Calculated properties

formula & space group & system & functional & V/N [Å³/atom] & experimental value \\
\hline
HgS & #36 & - & PET-OMat-S (machine-learned potential) & 27.0 & HgS (F-43m): volume 25.05 Å³/atom (diffraction) \\
ordered InAs₀.₅Sb₀.₅ & #31 & - & PET-MAD-S 1.6 (machine-learned potential) & 31.5 & - \\
In₃Sb & #25 & (100) biaxial strain, ε = -3.6% & DFT (LDA) & 24.8 & - \\
TiBiRu₂O₆ & #146 & (112̄0) biaxial strain, ε = +2% & DFT-PBEsol & 11.6 & - \\